Within PET-OMat-S (machine-learned potential), cubic NiBe3 (space group Pm-3m, No. 221) is found to have an E_f of -0.29 eV/atom.
orthorhombic CsTlClF2 (space group Imm2, No. 44) was studied in PET-MAD-S 1.6 (machine-learned potential), where its lowest optical phonon frequency at Γ (imaginary shown as negative) equals -53.38 1/cm.
monoclinic Li2Cu3F6 (space group C2/m, No. 12) was studied in DFT-PBEsol, where its E_f equals -1.75 eV/atom.
Within DFT (r2SCAN), WS3 (space group Pm-3m) is found to have an elastic stiffness constant C44 of 27.52 GPa, a Poisson's ratio from the Hill-averaged bulk and shear moduli of 0.303, a longitudinal sound speed in the polycrystalline material of 5.988 km/s, a polycrystalline shear wave velocity of 3.180 km/s and a Debye temperature (elastic) of 360.4 K.
Within PBE+U, orthorhombic Na2CuMnF7 (space group Imma, No. 74) is found to have an a-axis lattice constant of 7.808 Å, a b of 10.25 Å and a c of 7.300 Å.
tetragonal SrFe2HfO6 (space group P4/mmm, No. 123) was studied in MACE-MPA-0 (machine-learned potential), where its atomic volume equals 11.5 A^3/atom.
orthorhombic ZrTi3N4 (space group Cmmm, No. 65) was studied in DFT-PBE, where its density of states within about 0.2 eV of the Fermi energy equals 0.428 states/eV per atom.
Within RPBE+D3, a two-dimensional (2D) nanosheet of CuF2 (+1.2% biaxial strain in its plane) is found to have a harmonic average of the effective mass of holes over crystal directions of 2.033 m0 and a maximum local spin moment of 0.690 Bohr magnetons.
In experiments on LiBr (Fm-3m), the band gap is 7.6 eV. Within B3PW91, wurtzite LiBr (space group P63mc, No. 186) is found to have a theoretical electronic band gap of 6.60 eV.
Within MACE-MPA-0 (machine-learned potential), orthorhombic TiMoSi4 (space group F222, No. 22) (-1% uniaxial strain along [100]) is found to have an atomic volume of 13.7 A^3/atom.
Within DFT-PBE, tetragonal Sc5In2N7 (space group I4/mmm, No. 139) (+0.75% uniaxial strain along [001]) is found to have an average transverse strain of -0.186 %.
Within AM05, Ba2SiMnS6 (space group P-3m1) is found to have a maximum local spin moment of 2.791 Bohr magnetons.